{"compound": "TaNbN2", "space_group": "P-6m2", "system": "(11-20) surface, 8.9 Å film", "method": "DFT-PBE", "surface energy [J/m²]": 2.5}
{"compound": "LiPdGa2", "space_group": "Fm-3m", "system": "point defect Pb_{Ga}, sublattice concentration 1/16", "method": "revPBE", "density of states within about 0.4 eV of the Fermi level [states/eV per atom]": 0.269}
{"compound": "RhCo", "space_group": "Pmmn", "system": "(100) surface, 6.5 Å thick", "method": "DFT (r2SCAN)", "remark": "doubtful: it includes the strain energy of another functional's geometry", "surface energy [J/m²]": 2.3}
{"compound": "monoclinic indium monoselenide", "system": "sheet, 2-layer", "measured": "InSe (layered, R3m): electron affinity = 4.45 eV (few layers)", "method": "r²SCAN+D3(BJ)", "electron affinity [eV]": 3.8}
{"compound": "Hf5NbC6", "space_group": "C2/m", "method": "DFT-PBE", "bulk modulus [GPa]": 252}
{"compound": "HfGeTe4", "space_group": "Cmc21", "system": "(110) surface, 3.8 Å thick", "measured": "bulk HfGeTe4 (Cmc21): band gap = 0.6 eV (UV-vis-NIR absorption)", "method": "HSE06@PBE", "theoretical band gap [eV]": 1.8}
{"compound": "Cu3Sn", "space_group": "P63/mmc", "system": "point defect Va_{Cu}⁰, supercell of 24 atoms, under copper-rich conditions", "method": "DFT-PBEsol", "formation energy [eV]": 0.5}
{"compound": "CaC2-II", "space_group": "C2/c", "system": "(010) surface, 4.1 Å film", "method": "DFT-PBEsol", "electron affinity [eV]": 2.6}